Simulation summary

We ran HISS on Ge6SiC [P3m1] ((0001) plane strained biaxially by -1.5%) and found that its V/N is 18.8 A^3/atom.
When NbWV2Ge2 [P4mm] is calculated with GGA-PBEsol, the lowest Γ-point phonon frequency excluding acoustic modes (imaginary reported as negative) is 82.84 cm-1.
We ran MACE-MPA-0 (machine-learned potential) on CaZrZnGa [F-43m] (remark: without LO-TO splitting) and found that its highest-frequency Γ mode without LO–TO splitting is 216 cm-1.
We ran DD-r²SCANH on CdMgZnSSe2 [Cc] (-1.5% axial strain in the [010] direction) and found that its calculated energy gap is 3.30 eV.
When SnCSi [Imm2] is calculated with CHGNet 0.3.0 (machine-learned potential) (remark: without LO-TO splitting), the highest-frequency Γ mode without LO–TO splitting is 709 cm-1.
When SrGe3Si [I4mm] is calculated with HISS, the lowest Γ-point phonon frequency excluding acoustic modes (imaginary reported as negative) is 83.19 cm-1.
When Al2Se5 [I4/m] (+2% axial strain in the [100] direction) is calculated with r²SCAN, the energy relative to the unstrained structure is 1.473 meV per atom and the σ_uniaxial (tensile > 0) is 0.910 GPa.
We ran r²SCAN+D3(BJ) on IBrCl2 [P-1] (pressurized to 2 GPa) (remark: without LO-TO splitting) and found that its highest-frequency Γ mode without LO–TO splitting is 313 cm-1.
When K2TlPBr6 [R-3] is calculated with r²SCAN, the lowest Γ-point phonon frequency excluding acoustic modes (imaginary reported as negative) is 22.79 cm-1, the mean clamped-ion dielectric constant is 4.563 and the polarization-averaged long-wavelength refractive index is 2.136.
When HfZr2Rh6Ga3 [Immm] is calculated with GGA-PBEsol, the bulk modulus is 204 GPa.
We ran HSE on Ag2HgBr2I2 [P1] and found that its V/N is 36.7 A^3/atom.
When MgAc2O4 [I4/mmm] is calculated with DFT-LDA, the calculated energy gap is 2.31 eV.
When La3As2Se [Immm] is calculated with GGA-PBEsol (remark: without LO-TO splitting), the highest-frequency Γ mode without LO–TO splitting is 172 cm-1.
When ZrIr5P [P4/mmm] is calculated with vdW-DF3-opt2, the formation enthalpy is -0.60 eV per atom.
We ran r²SCAN on hcp aluminium and found that its V/N is 16.0 A^3/atom. Experiment gives Al (Fm-3m) a volume of 16.41 Å³/atom (diffraction).
We ran MS-PBEl on LaSc2N [R-3m] and found that its DOS near E_F (about ±0.2 eV) is 1.106 states/eV per atom and its average v_F is 2.963 10⁵ m/s.
We ran GGA-PBEsol on SrGeTeO6 [P312] and found that its calculated energy gap is 3.19 eV.
We ran HSE on CdGaSn2 [P4/mmm] (remark: doubtful) and found that its DOS near E_F (about ±0.2 eV) is 0.396 states/eV per atom and its average v_F is 10.89 10⁵ m/s.
We ran SevenNet-l3i5+D3(BJ) (machine-learned potential) on Mg2Hg2Se3Te [P3m1] (+1% biaxial strain in the (0001) plane) (remark: without LO-TO splitting) and found that its highest-frequency Γ mode without LO–TO splitting is 287 cm-1.
When Ba2AlTaO6 [Fm-3m] is calculated with MACE-MPA-0 (machine-learned potential), the Hill shear modulus is 93.41 GPa, the Hill-averaged Young's modulus is 234.6 GPa, the isotropic Poisson ratio (VRH) is 0.256, the longitudinal sound velocity v_l (polycrystalline) is 6.214 km/s, the polycrystalline shear wave velocity is 3.560 km/s and the Θ_D (elastic) is 500.3 K.
When LaMg [Cmcm] (at the lattice parameters of LaIn) is calculated with HSE, the calculated energy gap is 0.00 eV. In the lab, unstrained LaMg (Pm-3m) shows a band gap of 0 eV (a metal, no gap).
When Mg2SCl2 [P-3m1] is calculated with PET-OMAD-S+D3(BJ) (machine-learned potential) (remark: without LO-TO splitting), the highest-frequency Γ mode without LO–TO splitting is 384 cm-1.
When NbZr2Zn3 [P4/mmm] is calculated with GGA-PBEsol, the lowest Γ-point phonon frequency excluding acoustic modes (imaginary reported as negative) is 110.7 cm-1.
We ran WC on VZnAl2 [I-4m2] and found that its formation enthalpy is -0.19 eV per atom.
We ran AM05 on In2Ga3P3O3 [Pmm2] and found that its reciprocal of the direction-averaged inverse hole effective mass is 0.244 m_0.
We ran GGA-PBEsol on In4Al2AsSb5 [P3m1] (+2% biaxial strain in the (0001) plane) and found that its V/N is 32.5 A^3/atom.
When In5GaP5Bi [Pmm2] is calculated with PET-MAD-S 1.6 (machine-learned potential), the Hill shear modulus is 25.81 GPa, the Hill-averaged Young's modulus is 67.81 GPa, the isotropic Poisson ratio (VRH) is 0.314, the longitudinal sound velocity v_l (polycrystalline) is 4.249 km/s, the polycrystalline shear wave velocity is 2.215 km/s and the Θ_D (elastic) is 247.5 K.
We ran PET-OMAD-S (machine-learned potential) on SnGe6Si [R3m] and found that its lowest Γ-point phonon frequency excluding acoustic modes (imaginary reported as negative) is 42.96 cm-1.
We ran PET-MAD-S 1.6 (machine-learned potential) on Sn5Ge2Si3 [R3m] (pressurized to 3 GPa) and found that its lowest Γ-point phonon frequency excluding acoustic modes (imaginary reported as negative) is 26.66 cm-1.
When Pt7Ni [Fm-3m] is calculated with HSE, the spin polarization near the Fermi level is -50.66 %, the Hill shear modulus is 83.15 GPa, the Hill-averaged Young's modulus is 226.9 GPa, the C11 is 350.8 GPa, the C12 is 242.5 GPa and the C44 is 110.9 GPa.
We ran PBEsol+SOC on HfZr2Se3Te3 [Cm] and found that its DOS near E_F (about ±0.2 eV) is 0.239 states/eV per atom.
When TlTeS [P1] ((001) plane strained biaxially by +1.5%) is calculated with rev-vdW-DF2, the V/N is 31.1 A^3/atom.